Calculated properties

Mo3N (#182), lattice parameters set to Ti3N values / TM / theoretical band gap 0.0 eV
MgH4O2Cl2 (#12) / r²SCAN+D3(BJ) (remark: without LO-TO splitting) / maximum zone-center phonon frequency (no LO-TO splitting) 3605 1/cm
ScZrRu2 (Fm-3m) / PBEsol / electron-phonon interaction constant lambda 0.128 / electron MFP at 300 K 28.90 nm
Pt4MoHf (#47) / PBEsol+DMFT / maximum PM-phase persistent d-shell moment 0.134 μ_B / max. instantaneous d moment 1.795 μ_B / mass enhancement factor 1.055
Cu2Si (Immm) / LDA / density of states within about 0.2 eV of the Fermi energy 0.254 states/eV per atom / average vF 8.911 10⁵ m/s / ΔE relative to P-62m -11.92 meV/atom
YCd2SbO6 (#146), lattice parameters set to Cd2YBiO6 values / PBEsol / low-frequency dielectric constant 19
Mg2Al5In (C222) / r2SCAN / density 3.366 g cm⁻³ / average nearest-neighbour interatomic distance 2.905 Å / a-axis lattice constant 5.892 Å / lattice constant b 8.444 Å / cell parameter along the c axis 5.917 Å / mean In–neighbor distance (12 nearest neighbors) 2.978 Å
YAgTeSe (Cmm2) / TASK / effective mass of electrons 0.39 m_0
Sc3GeO (#221) / vdW-DF3-opt2 / mean atomic volume 16 Å3/atom
InGaAl2Sb3As (Cm) / PBEsol / vL (polycrystal) 4.335 km/s / polycrystalline shear wave velocity 2.425 km/s / Debye temperature (elastic) 263.0 K
Cu7Au (#225) / EAM (force field) (remark: without LO-TO splitting) / maximum zone-center phonon frequency (no LO-TO splitting) 248 1/cm
Pd2La2PAsO2 (#99) / r2SCAN / density of states within about 0.2 eV of the Fermi energy 0.364 states/eV per atom / G_Hill 42.03 GPa / aggregate Young's modulus Y (VRH) 109.7 GPa / elastic constant C11 180.9 GPa / elastic constant C12 56.64 GPa / elastic constant C13 70.03 GPa
AlNi2Pd (#123) / PBEsol / theoretical band gap 0.0 eV
dhcp copper / r2SCAN / ρ0 × λ (∥ c) 7.030 10⁻¹⁶ Ω m² / energy relative to fcc 1.76 meV/atom
Zr3ScCd4 (I4mm) / HSE06 (remark: without LO-TO splitting) / maximum zone-center phonon frequency (no LO-TO splitting) 234 1/cm
SbNbO4 (#36) / PBEsol / mean atomic volume 14 Å3/atom [experimental value: SbNbO4 (Pna21): volume = 13.47 Å³/atom (diffraction)]